crystal, symmetry, case, method, remark, result, observed
WGe2, "I4/mmm, no. 139", "+1% (100) biaxial strain, out-of-plane dimension fixed", PBE, -, density of states within about 0.2 eV of the Fermi energy 0.316 states/eV per atom; mean Fermi speed 4.603 10⁵ m/s; E_strained − E_unstrained 3.868 meV per atom; direction-averaged in-plane stress σip (positive for tension) 3.957 GPa, -
LaPd2Si2, "I4/mmm, no. 139", -, PBE, -, density of states within about 0.2 eV of the Fermi energy 0.520 states/eV per atom, -
Mo2Ni3Ag3, Pm, -, revTPSS, -, density of states within about 0.2 eV of the Fermi energy 0.825 states/eV per atom, -
rock salt SnP, -, -, PBE, -, density of states within about 0.2 eV of the Fermi energy 0.326 states/eV per atom; mean Fermi speed 13.68 10⁵ m/s, -
Hf3ZrCN3, "I4mm, no. 107", -, LDA, -, density of states within about 0.2 eV of the Fermi energy 0.273 states/eV per atom, -
D022 TiAl3, "I4/mmm, no. 139", -, PBE, -, density of states within about 0.2 eV of the Fermi energy 0.418 states/eV per atom; mean Fermi speed 4.730 10⁵ m/s, -
AuCuSn8, "C222, no. 21", -, PBEsol, doubtful, density of states within about 0.2 eV of the Fermi energy 0.455 states/eV per atom, -
Ag2PbPBr, "Cmmm, no. 65", -, SCAN, -, density of states within about 0.2 eV of the Fermi energy 0.303 states/eV per atom, -
InAuSb2, "P3m1, no. 156", constrained to the InGaSb2 lattice, PW91, -, density of states within about 0.2 eV of the Fermi energy 0.814 states/eV per atom; mean Fermi speed 4.450 10⁵ m/s, -
TiTaGe2Si2, "F222, no. 22", -, PBE, -, density of states within about 0.2 eV of the Fermi energy 0.288 states/eV per atom, -
NiPd, "C2/m, no. 12", -, PBE, -, density of states within about 0.2 eV of the Fermi energy 1.531 states/eV per atom; mean Fermi speed 2.335 10⁵ m/s; spin polarisation near the Fermi level -78.97 %; largest on-site spin moment 0.849 μB, -
L12 Ni3Fe, Pm-3m, +1.2% biaxial strain in the (001) plane, PBEsol, -, density of states within about 0.2 eV of the Fermi energy 0.755 states/eV per atom; mean Fermi speed 3.161 10⁵ m/s; spin polarisation near the Fermi level -60.26 %; largest on-site spin moment 2.844 μB; E_strained − E_unstrained 2.643 meV per atom; direction-averaged in-plane stress σip (positive for tension) 3.282 GPa, "unstrained Ni3Fe (Pm-3m): ordered moment 2.75 μB (for Fe, neutron diffraction)"
ordered VSSe0.5Te0.5, "P3m1, no. 156", constrained to the Sn2S2SeTe lattice, PBE+D3(BJ), -, density of states within about 0.2 eV of the Fermi energy 1.141 states/eV per atom; spin polarisation near the Fermi level 82.25 %; largest on-site spin moment 1.463 μB, -
rock-salt TiC, Fm-3m, -, SCAN, -, density of states within about 0.2 eV of the Fermi energy 0.129 states/eV per atom, -
ReSSe, "R3m, no. 160", constrained to the WSSe lattice, r2SCAN, -, density of states within about 0.2 eV of the Fermi energy 0.878 states/eV per atom; mean Fermi speed 2.686 10⁵ m/s, -
ordered GaAs0.5Sb0.5, "P3m1, no. 156", constrained to the In2AsSb lattice, PBEsol, doubtful, density of states within about 0.2 eV of the Fermi energy 0.070 states/eV per atom, -
Fe3Co3Cd2C2, "P4mm, no. 99", -, r2SCAN, -, density of states within about 0.2 eV of the Fermi energy 0.702 states/eV per atom; spin polarisation near the Fermi level -56.14 %; largest on-site spin moment 2.352 μB, -
NbW3CN3, "Cm, no. 8", -, PBE, -, density of states within about 0.2 eV of the Fermi energy 0.364 states/eV per atom, -
MoZrS4, -, sheet, PBEsol, -, density of states within about 0.2 eV of the Fermi energy 0.573 states/eV per atom, -
Pt3NiGeSi3, Pm, +1.6% biaxial strain in the (001) plane, RPBE, -, density of states within about 0.2 eV of the Fermi energy 0.280 states/eV per atom, -
ordered Sn0.5Ge0.5, "R-3m, no. 166", -, PBE, -, density of states within about 0.2 eV of the Fermi energy 0.174 states/eV per atom; mean Fermi speed 5.213 10⁵ m/s, -
Nb2W3C2N3, P-6m2, -2% biaxial strain in the (0001) plane, PBE, -, density of states within about 0.2 eV of the Fermi energy 0.298 states/eV per atom; E_strained − E_unstrained 20.40 meV per atom; direction-averaged in-plane stress σip (positive for tension) -15.60 GPa, -
Hf2ZrCN2, P-3m1, -, TPSS, -, density of states within about 0.2 eV of the Fermi energy 0.272 states/eV per atom, -
Ni, Fm-3m, -, r2SCAN, -, density of states within about 0.2 eV of the Fermi energy 1.258 states/eV per atom; mean Fermi speed 3.468 10⁵ m/s; spin polarisation near the Fermi level -77.79 %; largest on-site spin moment 0.769 μB, "ordered moment 0.6 μB (fcc, for Ni, 0 K, neutron diffraction)"
TaMoN, "P4/nmm, no. 129", -0.75% equibiaxial strain in (110), PBEsol, -, density of states within about 0.2 eV of the Fermi energy 0.249 states/eV per atom; E_strained − E_unstrained 3.153 meV per atom; direction-averaged in-plane stress σip (positive for tension) -5.526 GPa, -
Mo2ReS5Se, "P3m1, no. 156", -, PBE+D3(BJ), -, density of states within about 0.2 eV of the Fermi energy 0.361 states/eV per atom; spin polarisation near the Fermi level 23.42 %; largest on-site spin moment 0.433 μB, -
TaMoSe3Te, "P3m1, no. 156", -, SCAN, -, density of states within about 0.2 eV of the Fermi energy 0.610 states/eV per atom, -
ZnIn2O4, "I4/mmm, no. 139", constrained to the ZnLa2O4 lattice, PBEsol, -, density of states within about 0.2 eV of the Fermi energy 0.135 states/eV per atom, -
ordered Hf0.5Zr0.5N, "R3m, no. 160", -, r2SCAN, -, density of states within about 0.2 eV of the Fermi energy 0.318 states/eV per atom; mean Fermi speed 6.591 10⁵ m/s, -
rock-salt ScN, Fm-3m, on the lattice of HfN, PBE, -, density of states within about 0.2 eV of the Fermi energy 0.020 states/eV per atom, -
NbMoN2, P63/mmc, +1.6% uniaxial strain along [0001], vdW-DF-cx, -, density of states within about 0.2 eV of the Fermi energy 0.346 states/eV per atom, -
ordered PtSi0.25Ge0.75, "Pm, no. 6", +0.5% equibiaxial strain in (100), r2SCAN, -, density of states within about 0.2 eV of the Fermi energy 0.229 states/eV per atom, -